{"formula": "LiAgCl2", "sg": "No. 123", "xc": "LDA+SOC", "mean electron mass [electron masses]": 0.29}
{"formula": "YRu2Ge2", "sg": "No. 139", "xc": "DFT (PBEsol)", "energy of formation [eV per atom]": -0.7}
{"formula": "tetragonal PbTiO3", "case": "-1% biaxial strain in the (001) plane", "xc": "PBE+U", "computed band gap [eV]": 2.5}
{"formula": "MnSe", "sg": "No. 225", "xc": "DFT (r2SCAN)", "remark": "not the ground state", "net moment [μB per atom]": 2.5}
{"formula": "α-Ga2O3", "sg": "No. 167", "experimental value": "Ga2O3 (C2/m): volume 10.44 Å³/atom (273 K, diffraction)", "xc": "GFN1-xTB (tight binding)", "volume [Å³ per atom]": 10}
{"formula": "TiWAl6", "sg": "No. 123", "case": "-0.8% biaxial strain in the (001) plane", "xc": "EAM (force field)", "remark": "doubtful: it relaxed to a cell whose proportions differ from the given one's by over 8%; without LO-TO splitting", "top optical phonon [cm⁻¹]": 289}
{"formula": "Pb2GeSn", "sg": "R3m", "xc": "DFT (PBEsol)", "energy of formation [eV per atom]": 0.3}
{"formula": "Ga2Al2P3As", "sg": "Pm", "case": "+1.2% biaxial strain in the (100) plane", "xc": "DFT (PBEsol)", "lattice constant a [Å]": 6.716, "lattice constant b [Å]": 3.944, "lattice constant c [Å]": 6.825, "density [g/cm³]": 3.526, "mean distance to the nearest neighbour [Å]": 2.380, "shortest distance from Al to its first shell of neighbours [Å]": 2.385}
{"formula": "Ge2Sc2Te5", "sg": "No. 164", "case": "+2% uniaxial strain along [1-100]", "xc": "DFT (LDA)", "volume [Å³ per atom]": 27}
{"formula": "antifluorite K2SnCl6", "case": "+0.75% biaxial strain in the (001) plane", "xc": "PET-MAD-S 1.6 (machine-learned potential)", "energy relative to the unstrained cell [meV/atom]": 0.174, "mean in-plane stress, positive in tension [GPa]": 0.154}
{"formula": "Sn2FeNbO6", "sg": "No. 38", "xc": "DFT (PBE)", "remark": "doubtful: the gap is so narrow that the bands may be inverted", "hole mass (harmonic mean over directions) [m_e]": 0.513}
{"formula": "CdCl2", "sg": "No. 166", "case": "+2% biaxial strain in the (0001) plane", "xc": "PBE+D3(BJ)", "energy relative to the unstrained cell [meV/atom]": 3.914, "mean in-plane stress, positive in tension [GPa]": 1.224}
{"formula": "Si3CO8", "sg": "No. 12", "xc": "optB86b-vdW", "remark": "doubtful: it includes the strain energy of another functional's geometry", "energy of formation [eV per atom]": -2.0}
{"formula": "V2FeNiS2", "sg": "No. 6", "xc": "PET-OMat-S (machine-learned potential)", "remark": "without LO-TO splitting", "top optical phonon [cm⁻¹]": 436}
{"formula": "TiOCl", "sg": "Pmmn", "case": "-1.5% biaxial strain in the (001) plane", "experimental value": "unstrained TiOCl (Pmmn): volume 17.14 Å³/atom (diffraction)", "xc": "DFT (LDA)", "volume [Å³ per atom]": 15}
{"formula": "CdMgTe2", "sg": "No. 115", "xc": "DFT (PBEsol)", "mean electron mass [electron masses]": 0.12}